First-principles data

We ran MACE-MPA-0 (machine-learned potential) on GaScCu$_2$O$_4$ (space group P$\bar{3}$1m) and found that its formation energy is -1.96 eV per atom.
We ran PBE on LiMnPO4 (space group I-4) and found that its largest spin moment on one atom is 4.855 μB. In the lab, LiMnPO4 (Pnma) shows an ordered moment of 4.29 μB (for Mn).
When BiAlPd$_6$ (space group P4/mmm) (-1% uniaxial strain along [001]) is calculated with PBEsol, the mean transverse strain is 0.389 %.
When scandium orthotantalate (ScTaO$_4$) (space group P$\bar{4}$m2) (at 1.5 GPa) is calculated with r2SCAN, the volume is 10.5 Å³ per atom.
We ran Stillinger-Weber (force field) on ordered ZnS$_{0.5}$Se$_{0.5}$ (space group P3m1) (+4.5% uniaxial strain along [11-20], other dimensions held) and found that its energy relative to the unstrained cell is 15.76 meV/atom and its uniaxial stress, positive in tension is 5.265 GPa.
We ran HSE06 on Ba2SmCu3O7 (space group Pmmm) (-3% biaxial strain in the (001) plane) and found that its net magnetic moment is 0.38 μB per atom.
We ran LDA on MgCdZnSe3 (space group P3m1) and found that its volume is 25.0 Å³ per atom.
When Sn2GeSiO8 (space group Imm2) (-3.6% biaxial strain in the (001) plane, other dimensions held) is calculated with PBE, the mean electron effective mass is 0.25 electron masses.
We ran PBEsol on BaSrMo2O6 (space group P4/mmm) (+2% biaxial strain in the (110) plane) and found that its strain normal to the (110) plane is -1.571 %.
When TaNbN (space group Cm) (+1.6% uniaxial strain along [100]) is calculated with r2SCAN, the density of states within about 0.2 eV of the Fermi level is 0.347 states/eV per atom, the energy relative to the unstrained cell is 3.730 meV/atom and the uniaxial stress, positive in tension is 5.740 GPa.
We ran HSE06@PBE on Al2PAs (space group R3m) (-0.75% biaxial strain in the (0001) plane) and found that its calculated band gap is 2.03 eV.
When L10 PdPt (-0.75% biaxial strain in the (001) plane) is calculated with PBE, the strain normal to the (001) plane is 1.048 %.
We ran PBE+U on Cr$_2$SiO$_5$ (space group Cmc2$_1$) and found that its largest spin moment on one atom is 2.960 μB.
We ran PET-OMat-S (machine-learned potential) on MnIr (space group C2/m) (+0.75% biaxial strain in the (001) plane) and found that its energy relative to the unstrained cell is 1.456 meV/atom and its mean in-plane stress, positive in tension is 2.063 GPa.
We ran r2SCAN on RhCoTlF$_6$ (space group P4$_2$nm) and found that its net magnetic moment is 0.33 μB per atom.
When zirconium orthogermanate (ZrGeO$_4$) (space group Cmmm) (+1% uniaxial strain along [100]) is calculated with PBEsol, the longest distance from O to its first shell of neighbours is 2.116 Å and the mean transverse strain is -0.205 %.
When Y$_3$GeN$_3$O$_2$ (space group Fmm2) (+1.5% biaxial strain in the (001) plane, other dimensions held) is calculated with r2SCAN, the mean distance to the nearest neighbour is 2.061 Å, the shortest distance from Y to its first shell of neighbours is 2.234 Å and the longest distance from Y to its first shell of neighbours is 2.816 Å.
We ran GW (G₀W₀@PBE) on GeSiN$_2$O (space group P2$_1$) and found that its calculated smallest direct gap is 5.730 eV.
We ran PBEsol on diamond-cubic Ge (space group Fd-3m) (remark: without LO-TO splitting) and found that its highest zone-center phonon frequency is 286 cm⁻¹. In experiments on it, the highest zone-centre phonon is 300.6 cm⁻¹ (diamond, Raman).
When perovskite lutetium chromite (at 3 GPa) is calculated with PBEsol (remark: not the ground state), the net magnetic moment is 0.60 μB per atom.
We ran LDA on SSb₂SeTe (space group R3m, No. 160) and found that its hole mass (harmonic mean over directions) is 0.129 m_e.
We ran r2SCAN on ScYSi$_2$O$_7$ (space group C2) (+3.6% biaxial strain in the (001) plane, other dimensions held) (remark: without LO-TO splitting) and found that its highest zone-center phonon frequency is 1009 cm⁻¹.
When omeiite (OsAs$_2$) (space group Pnnm) is calculated with PBEsol, the lattice constant a is 5.428 Å, the lattice constant b is 6.194 Å, the lattice constant c is 3.010 Å, the density is 11.16 g/cm³, the mean distance to the nearest neighbour is 2.442 Å and the shortest distance from Os to its first shell of neighbours is 2.442 Å. In the lab, it shows a = 5.412, b = 6.19, c = 3.013 Å (diffraction, on the paper's own axes) and a density of 11.2 g/cm³ (omeiite, 298 K, calculated from cell of natural mineral, about 14% Ru on Os site, X-ray cell).
We ran LDA on ordered Ge$_{0.25}$Si$_{0.75}$ (space group R3m) (+2% biaxial strain in the (0001) plane) and found that its volume is 20.7 Å³ per atom.